Simulation summary

crystal	symmetry	system	measured	method	remark	result
ordered Sn0.375Si0.125Ge0.5	#8	at 1.5 GPa	-	optB86b-vdW	-	electronic density of states near the Fermi level (within about 0.2 eV) 0.104 states/eV per atom
In2Ga3As2Sb3	R3m	+1% biaxial strain in the (10-10) plane	-	DFT (PBEsol)	without LO-TO splitting	highest-frequency Γ mode without LO–TO splitting 240 cm-1
Cd2Zn3S3Te2	R3m	-	-	PET-OMAD-S (machine-learned potential)	-	second-order elastic constant C44 17.86 GPa; Poisson's ratio νH in the Hill approximation 0.334; polycrystalline longitudinal sound velocity 3.987 km/s; transverse sound velocity vt of the polycrystalline aggregate 1.991 km/s; θD from elastic constants 228.2 K
Fe2Al3	#164	-	-	PBEsol+DMFT	not the ground state	long-time d-shell moment in the paramagnet (maximum over sites) 0.975 μB; maximum equal-time d-shell moment 1.917 μB; quasiparticle mass enhancement 1/Z 2.238
ordered GaP0.4Sb0.6	#119	-	GaP0.4Sb0.6 (alloy, zinc blende, F-43m): band gap = 1.04 eV (film, 300 K, spectroscopic ellipsometry)	r2SCAN meta-GGA	-	calculated E_gap 0.4 eV
Ga3BAsSb2P	#6	-	-	DFT-LDA	-	electronic density of states near the Fermi level (within about 0.2 eV) 0.073 states/eV per atom
Li2O	#225	-4.5% (110) biaxial strain	unstrained Li2O (Fm-3m): band gap = 8.0 eV	HSE06 hybrid DFT	-	calculated E_gap 6.6 eV
Sr2Pd	Fm-3m	-	-	r2SCAN meta-GGA	doubtful: differences from other cells or methods may come from unequal k-meshes, smearings or other settings	mean linear thermal expansivity at 300 K 18.67 ppm/K; mode-averaged Grüneisen parameter at T = 300 K 1.397
Ti3Cu	#139	-	Ti3Cu (P4/mmm): volume = 15.53 Å³/atom (diffraction)	r2SCAN meta-GGA	-	volume 16 Å³ per atom
Be2Si2PSb3	C2	-	-	PBEsol0+SOC	-	volume 22 Å³ per atom
MgRh2NiC	#123	ε_biax = -2.4% in the (110) plane, all other strains zero	-	HISS	-	calculated E_gap 0.0 eV
In2Ga2P3Sb	#160	-	-	PET-OMAD-S (machine-learned potential)	-	second-order elastic constant C44 27.86 GPa; Poisson's ratio νH in the Hill approximation 0.286; Vickers hardness (empirical model) 4.706 GPa; polycrystalline longitudinal sound velocity 4.608 km/s; transverse sound velocity vt of the polycrystalline aggregate 2.525 km/s; θD from elastic constants 287.4 K
NbTiZnIn	#99	-	-	DFT (PBEsol)	without LO-TO splitting	highest-frequency Γ mode without LO–TO splitting 249 cm-1
Ag3Sn	Pmm2	-	-	DFT (PBEsol)	-	direction-averaged Drude plasma frequency 7.282 eV; mean ρ0 × λ over crystal directions 10.95 10⁻¹⁶ Ω m²
Zr2V2CN	P2/m	-	-	DFT (PBEsol)	-	polycrystalline longitudinal sound velocity 6.479 km/s; transverse sound velocity vt of the polycrystalline aggregate 3.231 km/s; θD from elastic constants 456.0 K
In3BiPt	#8	-	-	r2SCAN meta-GGA	-	volume 27 Å³ per atom
CsVCl6	#148	-	-	PET-OMAD-S (machine-learned potential)	-	volume 26 Å³ per atom
ordered Mg0.25Zn0.75Te	#6	-	-	DFT (PBEsol)	doubtful	orientationally averaged electronic relative permittivity εr,∞ 7.949; mean long-wavelength refractive index 2.819
coloradoite (HgTe)	-	at 4 GPa	HgTe (F-43m) at ambient pressure: volume = 34.01 Å³/atom (diffraction)	r2SCAN meta-GGA	-	volume 33 Å³ per atom
BaPdZnIn	R3m	-	-	PET-MAD-S 1.6 (machine-learned potential)	without LO-TO splitting	highest-frequency Γ mode without LO–TO splitting 169 cm-1
h-ZrRuP	-	-	-	rMS-RPBEl	doubtful: the average over energy may be far from the value at the Fermi level itself, and can even change the other way	electronic density of states near the Fermi level (within about 0.2 eV) 0.621 states/eV per atom
Ti3TaSe6Te2	#10	same cell size and shape as Hf3TaSe6Te2	-	rVV10	-	electronic density of states near the Fermi level (within about 0.4 eV) 0.629 states/eV per atom
Tl2MnSnS4	#121	-	-	PBEsol+DMFT	-	calculated E_gap 1.3 eV
In2GaAlP4	Cm	-1.2% biaxial strain in the (100) plane	-	DFT (PBEsol)	doubtful	orientationally averaged electronic relative permittivity εr,∞ 10.18; mean long-wavelength refractive index 3.190